PdPtAu2 (P-6m2), superlattice with 3/3 periodicity
functional: GGA-PBEsol
calculated electronic band gap: 0.00 eV

Hf2C (P42/mnm)
functional: MACE-MPA-0 (machine-learned potential)
volume: 16.3 Å3/atom

ZrS2, 2D form, two monolayers in the same orientation, sulfur above sulfur
functional: PBE+D3(BJ)
interlayer binding energy of the bilayer: 0.269 J m-2

SnCdSeS (R-3m), 2 + 2 superlattice
functional: GGA-PBEsol
enthalpy of formation: -0.46 eV per atom

Cd2AsI, 2D form
functional: HSE06@PBE
calculated electronic band gap: 1.00 eV

AgAuY2O4 (P-6m2)
functional: SevenNet-0 (machine-learned potential)
volume: 17.1 Å3/atom

ordered AlSe0.5S0.5, 2D form, bilayer, parallel stacking, Se over S
functional: BLYP+D3
calculated electronic band gap: 1.96 eV

In2AlGaAs2P2 (Pmm2), 1 + 1 superlattice
functional: GGA-PBE
hole effective mass (harmonic mean over directions): 0.134 m_0

CdSiSeTe2, 2D form
functional: rev-vdW-DF2
a-axis lattice constant: 3.819 Å
avg. NN distance rNN: 2.778 Å
distance between the outermost atomic planes: 6.888 Å

PbBr2, 2D form
functional: optB88-vdW
CBM depth below vacuum: 4.34 eV

tetragonal BaTiO3
functional: rigid-ion Morse (force field)
remark: doubtful
volume: 12.8 Å3/atom
experiment: volume 12.85 Å³/atom (diffraction)

zincblende AlP
functional: SevenNet-0 (machine-learned potential)
calculated Vickers hardness (empirical relation): 4.633 GPa
longitudinal acoustic velocity (polycrystalline average): 7.415 km/s
transverse sound velocity vt of the polycrystalline aggregate: 3.645 km/s
θD from elastic constants: 442.8 K
experiment: Knoop hardness 500 kgf/mm² (zincblende, 300 K), Debye temperature 687 K (300 K)

ordered Rb0.5K0.5NbO3 (Pma2), superlattice with 2/2 periodicity
functional: MACE-MPA-0 (machine-learned potential)
K0: 42 GPa

MoTe2, 2D form
functional: PBE+D3(BJ)
calculated electronic band gap: 1.19 eV

ordered Ta0.5Nb0.5As0.5P0.5 (Pmm2), superlattice with 1/1 periodicity
functional: MACE-MPA-0 (machine-learned potential)
volume: 16.5 Å3/atom

Cr3Si-type Nb3Sb
functional: PET-OMat-S (machine-learned potential)
enthalpy of formation: -0.26 eV per atom

RuRhCoNi (Pm), superlattice with 1/1 periodicity
functional: PET-OMat-S (machine-learned potential)
volume: 12.6 Å3/atom

Hf4CN3 (C2/m)
functional: GGA-PBEsol
enthalpy of formation: -1.76 eV per atom

ScNbSi2 (Pmn21)
functional: PET-OMAD-S (machine-learned potential)
G_Hill: 82.60 GPa
polycrystalline Young's modulus (Hill): 205.5 GPa
highest zone-center phonon frequency of the computed cell: 411.5 cm⁻¹

B2CTe, 2D form, two monolayers in the same orientation, boron above boron
functional: rev-vdW-DF2
remark: doubtful
E_vac − EF: 3.24 eV

TaVNb2N4 (Pmm2), 1 + 1 superlattice
functional: DFT-LDA
mean interatomic distance between vanadium and its 6 nearest neighbouring atoms: 2.123 Å

BInP2 (P-4m2)
functional: PET-MAD-S 1.6 (machine-learned potential)
enthalpy of formation: -0.04 eV per atom

half-Heusler TiNiSn (F-43m)
functional: GGA-PBE
volume: 17.5 Å3/atom
experiment: volume 17.47 Å³/atom (diffraction)

Zr3Nb3Hg2 (R-3), superlattice with 2/2 periodicity
functional: DFT-LDA
remark: doubtful: it includes the strain energy of another functional's geometry
enthalpy of formation: -0.29 eV per atom